We ran HSE12s on SrCr2Sb2 (space group P-3m1) and found that its calculated band gap is 0.00 eV.
When SrZrAs2O8 (space group C2/m) (at 12 GPa) is calculated with r2SCAN meta-GGA, the unit-cell edge length a is 7.487 angstrom, the b-axis lattice constant is 5.501 angstrom, the c-axis length is 7.307 angstrom, the density is 5.066 g/cm³, the mean nearest-neighbour (NN) spacing is 1.765 angstrom and the minimum distance from Zr to its nearest neighbors is 2.027 angstrom.
We ran DFT (PBEsol) on Cu2AlGaSTe3 (space group P1) and found that its mean atomic volume is 24.4 Å³ per atom.
When magnesium selenide (space group P21/m) (at 1.5 GPa) is calculated with HISS+SOC, the calculated band gap is 3.13 eV. When MgSe (zinc blende, F-43m) at ambient pressure is measured, the band gap is 4.05 eV (300 K).
When CuHgTlTe3 (space group Cm) is calculated with r2SCAN meta-GGA, the calculated band gap is 0.00 eV.
We ran HSEsol on CaEuPdPtGe6 (space group Amm2) and found that its calculated band gap is 0.00 eV.
We ran HSE06 hybrid DFT on AuIn3As2Te2 (space group P-4m2) (at 6 GPa) and found that its calculated minimum direct energy gap is 0.237 eV.
We ran r2SCAN meta-GGA on InBiO2 (space group P63/mmc) (remark: without LO-TO splitting) and found that its highest Γ-point phonon frequency is 530 cm⁻¹.
We ran HSE12 on Cd2La2CuAgP4 (space group Cm) (remark: doubtful) and found that its effective mass of electrons is 0.32 m_0.
When Ca2CO4 (space group Pnma) is calculated with r2SCAN+D3(BJ) (remark: without LO-TO splitting), the highest Γ-point phonon frequency is 1052 cm⁻¹.
When Rh2Ga2Ge (space group P-3m1) is calculated with HISS, the calculated band gap is 0.00 eV.
When stannite Cu2HgSiTe4 (space group I-42m) (+0.8% uniaxial strain along [100]) is calculated with DFT (PBEsol), the frequency of the lowest Γ-point optical mode (negative values denote imaginary frequencies) is 35.69 cm⁻¹.
When Sc2NiSb (space group Amm2) is calculated with DFT-LDA, the mean atomic volume is 19.0 Å³ per atom.
We ran DFT (PBEsol) on ZnH4O2BrCl (space group Cm) and found that its E_f is -1.08 eV per atom.
We ran LDA (VWN) on Gd3ZrO (space group P-4m2) and found that its magnetic moment per atom is 0.00 μB per atom.
When PdB (space group P-3m1) is calculated with r2SCAN meta-GGA, the density is 8.788 g/cm³, the mean nearest-neighbour (NN) spacing is 2.034 angstrom, the unit-cell edge length a is 2.971 angstrom, the c-axis length is 5.797 angstrom and the average Pd-site bond length (4 nearest neighbors) is 2.152 angstrom.
We ran r2SCAN meta-GGA on HgSnN2 (space group I-42d) and found that its density is 8.955 g/cm³, its mean nearest-neighbour (NN) spacing is 2.131 angstrom, its unit-cell edge length a is 5.141 angstrom, its c-axis length is 9.747 angstrom and its average Hg-site bond length (4 nearest neighbors) is 2.324 angstrom.
When RbBaHgAs (space group F-43m) is calculated with PET-OMAD-S (machine-learned potential), the GH is 15.78 GPa, the Hill Young's modulus EH is 39.61 GPa, the C11 is 44.88 GPa, the C12 is 17.99 GPa, the C44 is 17.56 GPa and the VRH Poisson's ratio is 0.255.
When Bi3AlTe6 (space group R3m) is calculated with DFT-LDA, the compression modulus is 39 GPa.
When Hf2ZrNbN4 (space group Pmmm) is calculated with MACE-MPA-0 (machine-learned potential), the E_f is -1.59 eV per atom.
When Ba4ZnAu (space group P4/mmm) is calculated with AM05, the density of states N(E) averaged over approximately EF ± 0.4 eV is 1.317 states/eV per atom.
When YGe3 (space group Pm-3m) is calculated with HSE06 hybrid DFT, the mean atomic volume is 19.9 Å³ per atom.
We ran DFT-LDA on Mo2RuNi (space group Pmmm) and found that its E_f is 0.01 eV per atom.
We ran PET-MAD-S 1.6 (machine-learned potential) on Rb3YBr6 (space group R-3) and found that its mean atomic volume is 41.6 Å³ per atom.
When PTO (space group P21/m) is calculated with DFT (PBEsol), the frequency of the lowest Γ-point optical mode (negative values denote imaginary frequencies) is 43.91 cm⁻¹, the average ε∞ is 5.461 and the zero-frequency electronic refractive index (directional average) is 2.337. Experimentally, PbTiO3 (P4mm) has an electronic permittivity of 6.25 and a refractive index of 2.6977 (at 589 nm).
When CV2 (space group P-3m1) (+3% uniaxial strain along [0001]) is calculated with AM05, the mean atomic volume is 10.8 Å³ per atom. Experiment gives unstrained CV2 (Pbcn) a volume of 10.99 Å³/atom (diffraction).
We ran r2SCAN+rVV10 on Mg3ZnZr4Rh4 (space group I4mm) and found that its mean atomic volume is 17.4 Å³ per atom.
When Sr2MnO3 (space group Immm) (-0.5% uniaxial strain along [010]) is calculated with MS1, the magnetic moment per atom is 0.53 μB per atom.
We ran r2SCAN meta-GGA on NaCuC2 (space group P4/mmm) (+1% uniaxial strain along [100]) (remark: without LO-TO splitting) and found that its highest Γ-point phonon frequency is 2000 cm⁻¹.
We ran PET-OMat-S (machine-learned potential) on TiNiAs (space group P63/mmc) and found that its GH is 51.90 GPa, its Hill Young's modulus EH is 139.4 GPa, its C11 is 270.0 GPa, its C12 is 142.2 GPa, its C13 is 120.6 GPa and its C33 is 138.2 GPa.
When NiPtH6 (space group R-3) is calculated with TASK, the density of states N(E) averaged over approximately EF ± 0.2 eV is 0.145 states/eV per atom.
When GeSc2STe3 (space group R3m) (-1% biaxial strain in the (0001) plane) is calculated with rVV10 (remark: without LO-TO splitting), the highest Γ-point phonon frequency is 272 cm⁻¹.